Simulation summary

[r²SCAN] Zn3CdS4 (space group P-43m): theoretical band gap = 2.29 eV; vs expt.: Cd0.25Zn0.75S (alloy, P63mc): band gap = 3.2 eV (film, optical absorption)
[r2SCAN+U] CoSn(BO3)2 (space group R-3) (remark: without scattering by spins): lattice thermal conductivity along a at 300 K by the Boltzmann equation in r2SCAN+U = 16.42 W/(m K), lattice thermal conductivity along b at 300 K by the Boltzmann equation in r2SCAN+U = 16.42 W/(m K), lattice thermal conductivity along c at 300 K by the Boltzmann equation in r2SCAN+U = 12.53 W/(m K), lattice thermal conductivity in its best direction at 300 K by the Boltzmann equation in r2SCAN+U = 16.42 W/(m K), mean lattice thermal conductivity with one isotope of each element at 300 K by the Boltzmann equation in r2SCAN+U = 15.61 W/(m K)
[rev-vdW-DF2] CuBC4N4 (space group P-43m): energy of formation = 0.21 eV/atom
[r²SCAN] Os5Sc2B4 (space group Pbam): density = 13.90 g/cm³, energy above competing phases = 11 meV/atom, cohesive energy = 7.20 eV/atom, states at Fermi level = 0.15 per eV per atom
[r2SCAN+rVV10] SnPb2SrTe4 (space group P4/mmm): shear modulus = 25 GPa, Young's modulus = 62 GPa
[r²SCAN] Cu2Pd6Mg (space group P42/mnm): phonon-limited resistivity at 300 K along the best direction in r2SCAN = 8.83 μΩ cm, ratio of the highest to the lowest resistivity by direction in r2SCAN = 1.05, phonon-limited resistivity at 77 K by Ziman's formula in r2SCAN = 1.56 μΩ cm, rise of the phonon-limited resistivity with temperature at 300 K in r2SCAN = 0.355 % per K, Drude lifetime of the electrons at 300 K in r2SCAN = 25.7 fs, plasma energy in r2SCAN = 4.58 eV
[r2SCAN+rVV10] MoAg2Cl6 (space group R-3), (11-20) slab: surface energy = 0.30 J/m2
[r2SCAN+rVV10] CdMg3S4 (space group P-43m), (210) slab: surface energy = 0.96 J/m2